First-principles data

- PbO2 (space group Pnma), Zr substituting for Pb, 1 in 8: PET-MAD-S 1.6 (machine-learned potential) substitution energy -8.00 eV
- (10-10)-oriented MgZr6Bi2 surface (space group P-62m), film thickness 13.5 Å: LDA work function 3.33 eV
- La2YCo9 (space group C2/m): r²SCAN density of states within about 0.4 eV of the Fermi level 0.837 states/eV per atom, spin polarisation near the Fermi level -47.35 %, largest spin moment on one atom 1.893 μB
- Mg3NbCo8 (space group P3m1), neutral cobalt vacancy (V(Co)) (site 4 of 4), 36-atom simulation cell: r²SCAN mean outward shift of the defect site's first shell of neighbours -0.018 Å, largest shift of a host atom 0.099 Å
- KBa2BiO5 (space group Immm): MACE-MPA-0 (machine-learned potential) shear modulus (Hill average) 28.76 GPa, Young's modulus (Hill average) 75.27 GPa, Poisson's ratio (Hill average) 0.308, longitudinal speed of sound in a polycrystal 4.308 km/s, transverse speed of sound in a polycrystal 2.267 km/s, elastic Debye temperature 278.6 K
- Ta2RuNiSi2 (space group R3m): PBEsol elastic Debye temperature 388.7 K
- cubic CaMn7O12: HSE12 (remark: not the ground state) largest spin moment on one atom 3.614 μB
- La2Pd3TiGe4 (space group P-4m2), neutral antisite palladium on the germanium sublattice (Pd(Ge)) (site 1 of 3), 30-atom simulation cell: r²SCAN mean outward shift of the defect site's first shell of neighbours 0.149 Å, largest shift of a host atom 0.159 Å
- LiO3 (space group Imm2), (100) surface, 6.8 Å film: r²SCAN work function 5.16 eV
- (100)-oriented Ti4VIr3 surface (space group I4/mmm), film thickness 10.8 Å: r²SCAN net magnetic moment 0.25 μB per atom
- Co2Se3 (space group R-3c), (0001) surface, 5.2 Å film: SevenNet-0 (machine-learned potential) surface energy 0.46 J/m²
- (100)-oriented AgCd2GaS4 surface (space group I-42m), film thickness 14.4 Å: HSE12 calculated smallest direct gap 2.544 eV [expt.: bulk AgCd2GaS4 (orthorhombic, Pmn21): optical gap 2.15 eV (300 K)]
- ZnCd3Hg2S4Se2 (space group P1): r²SCAN volume 25.6 Å³ per atom
- (110)-oriented TiV4Pt5 surface (space group P4/mmm), film thickness 7.6 Å: r²SCAN surface energy 2.73 J/m²
- Hf4Bi2SbAs (space group P-3m1), P substituting for As, 1 in 4: r²SCAN density of states within about 0.4 eV of the Fermi level 0.312 states/eV per atom
- NaCl-type LaS, neutral interstitial hydrogen (H(i)), 32-atom simulation cell: PBEsol density of states within about 0.4 eV of the Fermi level 0.511 states/eV per atom
- BaSn3 (space group I4/mmm): PBEsol volume 30.2 Å³ per atom [expt.: BaSn3 (P63/mmc): volume 30.93 Å³/atom (120 K, diffraction)]
- Sr4SbBr5 (space group C2/m), neutral bromine vacancy (V(Br)) (site 3 of 3), 30 atoms per supercell, pure elements as reference: MACE-MPA-0 (machine-learned potential) formation energy 3.76 eV
- (010)-oriented HfPt3Pd4 surface (space group Immm), film thickness 8.0 Å: r²SCAN density of states within about 0.2 eV of the Fermi level 0.848 states/eV per atom
- GaAl4As2Sb3 (space group R3m): HSE06 calculated widest gap near the Fermi level 0.982 eV, calculated gap between filled and empty levels 0.982 eV
- ordered Cd0.125Hg0.5Zn0.375Te (space group Cmm2): HLE16 calculated widest gap near the Fermi level 0.705 eV, calculated gap between filled and empty levels 0.705 eV
- (010)-oriented SrLaGa2 surface (space group P21/m), film thickness 10.8 Å: MACE-MPA-0 (machine-learned potential) surface energy 0.70 J/m²
- Pd5AuIn6 (space group P2/m): HSE06 calculated band gap 0.00 eV
- (100)-oriented RbCaSb surface (space group P4/nmm), film thickness 8.0 Å: HSE06 surface energy 0.46 J/m²
- AgZn2GaO4 (space group I222): r²SCAN lattice constant a 4.848 Å, lattice constant b 4.846 Å, lattice constant c 8.621 Å, density 6.106 g/cm³, mean distance to the nearest neighbour 1.947 Å, mean distance from Ga to its 4 nearest neighbours 1.855 Å
- Ti6InBi (space group Pm-3), neutral indium vacancy (V(In)), 32 atoms per supercell, pure elements as reference: vdW-DF-cx (remark: doubtful: it includes the strain energy of another functional's geometry) formation energy 4.00 eV
- (11-20)-oriented CaCdPH surface (space group P63mc), film thickness 8.4 Å: r²SCAN surface energy 0.75 J/m²
- La4FeCo3Sn4N4 (space group I-42m): PBEsol volume 17.7 Å³ per atom
- β′-MoO3: HSE06 (remark: doubtful) calculated widest gap near the Fermi level 2.708 eV, calculated gap between filled and empty levels 2.708 eV [expt.: MoO3 (Pnma): band gap 2.8 eV (powder, diffuse reflectance)]
- WCoNi2 (space group I-4m2), neutral nickel vacancy (V(Ni)) (site 1 of 2), 32-atom simulation cell: HSE06 density of states within about 0.4 eV of the Fermi level 0.433 states/eV per atom
- LaHfRh2 (space group P4/mmm): PET-MAD-S 1.6 (machine-learned potential) (remark: without LO-TO splitting) highest zone-center phonon frequency 168 cm⁻¹
- HfTaN (space group P4/nmm): PBEsol elastic constant C33 446.3 GPa, elastic constant C44 113.8 GPa, Poisson's ratio (Hill average) 0.298, longitudinal speed of sound in a polycrystal 5.100 km/s, transverse speed of sound in a polycrystal 2.737 km/s, elastic Debye temperature 378.9 K